First-principles data

r2SCAN+SOC gives Cd(Ag) (5-fold site) in La2Ag3InAl4 in P-4m2 (1 in 12) a near-Fermi-level density of states (DOS, window half-width ≈ 0.4 eV) of 0.413 states/eV per atom.
GGA-PBEsol gives Pt7Cu5 in C2/m an E_f of -0.08 eV per atom.
GGA-PBEsol gives a neutral Cu-on-Al antisite (site 2 of 3) in IrNiCu2Al4 in Cmm2 (32-atom cell) a near-Fermi-level density of states (DOS, window half-width ≈ 0.4 eV) of 0.235 states/eV per atom.
LDA predicts that Cr(V) (site 1 of 2) in W2V2S7Se in P1 (1 in 4) has a near-Fermi-level density of states (DOS, window half-width ≈ 0.4 eV) of 0.405 states/eV per atom, an electron spin polarization in an energy window around E_F of -11.73 %, a total spin moment per cell of 0.681 Bohr magnetons and a max. atomic spin moment m_s of 0.812 Bohr magnetons.
HSE predicts that neutral Va(V) in TiVInC in P-3m1 (32-atom cell) has a near-Fermi-level density of states (DOS, window half-width ≈ 0.4 eV) of 0.272 states/eV per atom, an electron spin polarization in an energy window around E_F of -0.07 %, a total spin moment per cell of 2.009 Bohr magnetons and a max. atomic spin moment m_s of 0.946 Bohr magnetons.
When TiNi2Ga (Fm-3m) is measured, the formation enthalpy is -170 kJ/mol (298 K, direct reaction calorimetry). PET-OMat-S (machine-learned potential) gives TiNi2Ga in P4/mmm an E_f of -0.42 eV per atom.
r2SCAN+SOC gives Zn(Al) (site 1 of 2) in Ba2Al3 in P-1 (1 in 18) (remark: doubtful: it includes the strain energy of another functional's geometry) an energy of substitution of 0.08 eV.
GGA-PBEsol predicts that the (110) surface of NbNiAl2 in P4/mmm (4.0 Å film) (remark: doubtful) has a near-Fermi-level density of states (DOS, window half-width ≈ 0.2 eV) of 0.534 states/eV per atom.
r²SCAN predicts that Pt5Cu4 in I4/mmm has a volume of 13.8 Å³/atom.
SCAN+rVV10 gives the AlBP2(100) surface in Pmn2_1 (15.5 Å film) a calculated minimum direct band gap of 1.848 eV.
r²SCAN gives Ru2Ga in P2_1/m a lattice parameter a of 2.889 Å, a unit-cell edge length b of 4.322 Å, a c of 6.669 Å, a theoretical density of 11.11 g/cc, an average distance from each atom to its closest neighbor of 2.573 Å and a Ru–neighbour distance averaged over the 10 closest atoms of 2.660 Å.
GGA-PBEsol predicts that Pt(Pd) (site 1 of 4) in Fe2CoPd9 in P4/mmm (1 in 36) has a near-Fermi-level density of states (DOS, window half-width ≈ 0.4 eV) of 1.140 states/eV per atom, an electron spin polarization in an energy window around E_F of -53.00 %, a total spin moment per cell of 45.76 Bohr magnetons and a max. atomic spin moment m_s of 3.288 Bohr magnetons.
LDA predicts that the (010) surface of SrAgCrTe3 in P21/m (6.3 Å film) (remark: doubtful: it includes the strain energy of another functional's geometry) has a surface energy γ of 0.78 J/m^2.
GGA-PBEsol predicts that neutral Vac(O) (site 1 of 3) in Sr2Sb2O7 (strontium pyroantimonate) in Imma (44-atom cell, from the pure elements) has an energy of formation of 3.86 eV.
r2SCAN+D3(BJ) gives the Rh3In(100) surface in Pmmn (9.0 Å film) an E_vac − E_F of 4.75 eV.
r²SCAN gives W(Nb) in Hf3NbMo2N6 in R3 (1 in 4) a lattice parameter a of 5.148 Å, a c of 17.33 Å, an average distance from the impurity site to the 6 nearest atoms of 2.211 Å and a ΔV/V (per-atom volumes) of -0.384 %.
HSE06+D3(BJ) gives a 2D form of RhTeCl in C2/m (2 layers) an electron affinity χ of 4.20 eV.
r²SCAN gives Pb4CdTe5 in Immm an E_f of -0.48 eV per atom.
GGA-PBEsol gives the W3MoCr2(101) surface in P4/mmm (11.6 Å film) a surface energy γ of 3.76 J/m^2.
r²SCAN gives the (0001) surface of Ti3W4 in R-3m (19.0 Å film) a near-Fermi-level density of states (DOS, window half-width ≈ 0.2 eV) of 0.773 states/eV per atom.
BEEF-vdW predicts that Mn substituting for Y in Y2C3N6 in C2/m (12.5% Mn) has a total spin moment per cell of 4 Bohr magnetons and a max. atomic spin moment m_s of 3.773 Bohr magnetons.
r²SCAN predicts that neutral H(i) in CaCu11Si in P-1 (26-atom cell) has a largest displacement of a host atom of 0.038 Å.
PET-OMat-S+D3(BJ) (machine-learned potential) predicts that Ti3Fe5RuSiGe2 in Cm has a volume of 11.9 Å³/atom.
PET-OMat-S (machine-learned potential) gives Au(Ni) in Ca3PtPd2Ni6 in C2/m (1 in 18) an energy of substitution of -0.60 eV.